{"compound": "Y4NiMn3O12", "space_group": "P-1", "method": "r2SCAN+U", "saturation magnetic polarisation J_s [T]": 0.68}
{"compound": "VU₃K₃Se₈", "space_group": "R3̄m", "method": "r2SCAN+rVV10", "saturation magnetic polarisation J_s [T]": 0.26, "spin polarization at the Fermi level [%]": 100}
{"compound": "YScTe2", "space_group": "Imm2", "method": "r2SCAN+rVV10", "saturation magnetic polarisation J_s [T]": 0.19, "spin polarization at the Fermi level [%]": 1}
{"compound": "MnHfP", "space_group": "Pnma", "method": "r2SCAN", "saturation magnetic polarisation J_s [T]": 0.56, "spin polarization at the Fermi level [%]": -48, "experiment": "saturation moment per atom 0.6667 μB (orthorhombic TiNiSi-type, 2 K, magnetometry)"}
{"compound": "Y8Cu7MgO20", "space_group": "P1", "method": "r2SCAN+U", "saturation magnetic polarisation J_s [T]": 0.025}
{"compound": "Np₂NaF₉", "space_group": "Pnma", "method": "r2SCAN+U", "saturation magnetic polarisation J_s [T]": 0.42}
{"compound": "Rh₂Ru₃FeTi₂B₂", "space_group": "P2/m", "method": "r2SCAN", "saturation magnetic polarisation J_s [T]": 0.031, "spin polarization at the Fermi level [%]": 6, "experiment": "Rh2Ru3FeTi2B2 (P4/mbm): saturation moment per atom 0.17 μB (5 K, at 7 T)"}
{"compound": "RbEuTe2O8", "space_group": "C2/c", "method": "r2SCAN", "saturation magnetic polarisation J_s [T]": 0.43}
{"compound": "InPd₂Y₅", "space_group": "I4/mcm", "method": "r2SCAN", "saturation magnetic polarisation J_s [T]": 0.038, "spin polarization at the Fermi level [%]": 2}
{"compound": "Ti₅TlSe₈", "space_group": "C2/m", "method": "r2SCAN", "saturation magnetic polarisation J_s [T]": 0.15, "spin polarization at the Fermi level [%]": 33}
{"compound": "U₂MgCs₂S₆", "space_group": "C2/m", "method": "r2SCAN+rVV10", "saturation magnetic polarisation J_s [T]": 0.14, "spin polarization at the Fermi level [%]": 100}
{"compound": "CuTlCsCl₆", "space_group": "C2", "method": "r2SCAN+rVV10", "saturation magnetic polarisation J_s [T]": 0.041}
{"compound": "Ti2Fe2RhPtAl2", "space_group": "P-4m2", "method": "r2SCAN", "saturation magnetic polarisation J_s [T]": 0.022, "spin polarization at the Fermi level [%]": 1}
{"compound": "gamma′-NiFe₃N", "method": "r2SCAN", "saturation magnetic polarisation J_s [T]": 1.94, "spin polarization at the Fermi level [%]": -72, "experiment": "saturation moment per atom 1.43 μB (powder)"}
{"compound": "Hf8Co3Pd", "space_group": "C222", "method": "r2SCAN", "saturation magnetic polarisation J_s [T]": 0.043, "spin polarization at the Fermi level [%]": -7}
{"compound": "RuCu2Zn8", "space_group": "C2/m", "method": "r2SCAN", "saturation magnetic polarisation J_s [T]": 0.039, "spin polarization at the Fermi level [%]": 8}